## B19 PtV, +2.4% uniaxial strain along [100]
MACE-MPA-0 (machine-learned potential) results
volume per atom: 14 Å3/atom
observed: unstrained PtV (P4/mmm): volume 14.08 Å³/atom (diffraction)